Simulation summary

hexagonal close-packed nickel by WC → volume 10 Å³ per atom; vs expt.: Ni (Fm-3m): volume 10.94 Å³/atom (293 K, diffraction)
PZT 50/50 (Pb₂ZrTiO₆) in Pmm2, ε_biax = -0.5% in the (001) plane by PBEsol → longest distance from Pb to its first shell of neighbours 2.888 Å, strain normal to the (001) plane 0.858 %
Zr₂TiSiO₈ in I4̄m2, (001)-plane biaxial strain: +2%, cell clamped out of plane by rigid-ion Morse (force field) → energy relative to the unstrained cell 15.91 meV/atom, mean in-plane stress, positive in tension 10.37 GPa
HfSi₂Ge₃ in Cm by PBE → lowest optical phonon at the zone centre (negative if imaginary) -82.66 cm⁻¹
K6Si2O7 in P21/c by r²SCAN → lattice constant a 6.442 Å, lattice constant b 8.878 Å, lattice constant c 10.86 Å, density 2.625 g/cm³, mean distance to the nearest neighbour 2.059 Å, β of the conventional cell 124.9 °
ordered TiSi₀.₇₅Ge₀.₂₅ in P2/m by TPSS (remark: doubtful: it includes the strain energy of another functional's geometry) → formation energy -0.6 eV per atom
AlN in Fm-3m by PET-MAD-S 1.6 (machine-learned potential) → shear modulus (Hill average) 202.0 GPa, Young's modulus (Hill average) 468.8 GPa, elastic constant C11 388.4 GPa, elastic constant C12 150.7 GPa, elastic constant C44 288.3 GPa; vs expt.: AlN (P63mc): shear modulus 128 GPa (isotropic average), Young's modulus 340 GPa
brookite TiO2 in Pbca by GFN1-xTB (tight binding) → volume 10 Å³ per atom; vs expt.: volume 10.72 Å³/atom (diffraction)
iron (Fe) in Fm3̄m, (110)-plane biaxial strain: +4.5%, cell clamped out of plane by PBE → magnetic moment 2.1 μB per atom; vs expt.: unstrained Fe (Im-3m): saturation moment per atom 2.22 μB (ground state)
GaAl₃As₃Bi in R3m by PBEsol → shear modulus (Hill average) 31.25 GPa, Young's modulus (Hill average) 80.05 GPa, elastic constant C11 107.1 GPa, elastic constant C12 42.33 GPa, elastic constant C13 32.12 GPa, elastic constant C33 120.8 GPa
Sn3Si in P3m1 by LAK → density of states within about 0.2 eV of the Fermi level 0.036 states/eV per atom
hafnium aluminum carbide Hf₆AlC₇ in R3̄m by SevenNet-0 (machine-learned potential) → elastic constant C44 139.6 GPa, Poisson's ratio (Hill average) 0.263, longitudinal speed of sound in a polycrystal 6.088 km/s, transverse speed of sound in a polycrystal 3.451 km/s, elastic Debye temperature 496.0 K